When TaVMoSi<sub>6</sub> [P2, #3] (+2.4% equibiaxial strain in (001)) is calculated with r2SCAN, the density of states N(E) averaged over approximately E<sub>F</sub> ± 0.2 eV is 0.419 states/eV per atom.
We ran PBEsol on hexagonal zinc monosulfide and found that its single-crystal elastic constant C33 is 150.2 GPa, its single-crystal elastic constant C44 is 28.51 GPa, its isotropic Poisson ratio (VRH) is 0.311, its speed of sound (longitudinal, polycrystalline) is 5.433 km s⁻¹, its polycrystalline transverse sound velocity is 2.845 km s⁻¹ and its Debye temperature from elastic wave velocities is 353.5 K. Measurements on it find a C33 of 140 GPa (single crystal, ultrasonic), a C44 of 28.6 GPa and a Poisson's ratio of 0.31 (single crystal). Measurements on ZnS (F-43m) find a Debye temperature of 339 K (calorimetric, low-temperature heat capacity). Measurements on ZnS (phase not stated) find a longitudinal speed of sound of 5.47 km/s. Measurements on ZnS (sphalerite, F-43m) find a transverse speed of sound of 2.56 km/s (mean value for mineral).
We ran LDA on AgCoInPd3 [P3m1, no. 156] and found that its density of states N(E) averaged over approximately E<sub>F</sub> ± 0.2 eV is 1.227 states/eV per atom, its electron spin polarization in an energy window around E<sub>F</sub> is -71.93 % and its maximum site-projected spin moment is 1.840 Bohr magnetons.
When MgZnO2 [Cm] (at 6 GPa) is calculated with MACE-MPA-0 (machine-learned potential) (remark: without LO-TO splitting), the highest-frequency Γ mode without LO–TO splitting is 554 cm⁻¹.
When NiMn [P4/mmm] is calculated with PBEsol (remark: doubtful: the run may have ended in a false, metastable or unconverged electronic or spin state), the heat of formation is -0.09 eV atom⁻¹.
We ran rev-vdW-DF2 on ScGe<sub>2</sub>SbTe<sub>5</sub> [P3m1, #156] (+3.6% [11-20] uniaxial strain, lateral dimensions fixed) and found that its average nearest-neighbor distance is 2.915 Å, its minimum first-shell coordination distance d<sub>min</sub> of Te is 2.883 Å and its longest Te–neighbour distance in the first coordination sphere is 3.289 Å.
We ran PBE on MgInAlO4 [R3m] and found that its mean atomic volume is 11.5 Å3/atom.
We ran PBE on CrB2 [P6/mmm] (on the lattice of MoB2) and found that its total magnetic moment per atom is 0.61 Bohr magnetons per atom.